Calculated properties

| Compound | Space group | Case | Method | Remark | Result | measured |
|---|---|---|---|---|---|---|
| iridium | - | - | DFT-PBEsol | - | C44 286.6 GPa; Hill-averaged Poisson ratio 0.241; polycrystalline longitudinal sound velocity 5.629 km/s; transverse wave speed cT in a polycrystalline solid 3.288 km/s; θD from the mean sound velocity 449.7 K | C44 = 256 GPa (single crystal, 300 K), Poisson's ratio = 0.26 (fcc, 293 K), longitudinal speed of sound = 5380 m/s, or 5.38 km/s (fcc, 293 K), transverse speed of sound = 3050 m/s (fcc), Debye temperature = 420 K (cubic) |
| CsOs₂O₆ | No. 227 | biaxially strained by -1.5% in the (001) plane | DFT-r2SCAN | - | density of states within about 0.4 eV of the Fermi energy 0.591 states/eV per atom; E_strained − E_unstrained 6.009 meV per atom; half-trace of the in-plane stress tensor (compression negative) -4.196 GPa | - |
| ordered In₀.₅Ga₀.₅Se | - | 2D sheet, biaxial in-plane strain ε = +3% | PET-OMAD-S (machine-learned potential) | - | E_strained − E_unstrained 13.45 meV per atom; mean in-plane 2D stress (positive = tensile) 2.056 N/m | - |
| ordered Al₀.₇₅In₀.₂₅ | No. 221 | biaxially strained by +1.5% in the (111) plane | MACE-MPA-0 (machine-learned potential) | - | volume per atom 19.1 Å³/atom | - |
| Ba₂LaTaO₆ | No. 12 | - | DFT-r2SCAN | - | calculated minimum direct band gap 3.892 eV | - |
| Ga₂B₃P₅ | No. 44 | -2.4% uniaxial deformation along [001] | HSE06@PBE | - | calculated minimum direct band gap 1.355 eV | - |
| TiSn2S3Se3 | P3m1 | - | DFT (LDA) | doubtful | density of states within about 0.2 eV of the Fermi energy 0.140 states/eV per atom | - |
| 9R-BaMnO3 | R-3m | - | LDA+U | not the ground state; doubtful: it includes the strain energy of another functional's geometry | energy relative to the P63mc phase -26.74 meV per atom | - |
| CoNiCu₂ | No. 25 | - | EAM (force field) | - | volume per atom 11.4 Å³/atom | - |
| PbSrTi₂O₆ | No. 123 | at the lattice parameters of PbCaTi₂O₆ | DFT-PBEsol | - | directionally averaged hole effective mass (harmonic mean) 0.477 m0 | - |
| VSeTe | - | 2D sheet, at the lattice parameters of MoSeTe | DFT-HSE06 | doubtful | electron affinity χ 5.15 eV | - |
| 1T-hafnium(IV) sulfide | No. 164 | - | rev-vdW-DF2 | - | volume per atom 22.0 Å³/atom | - |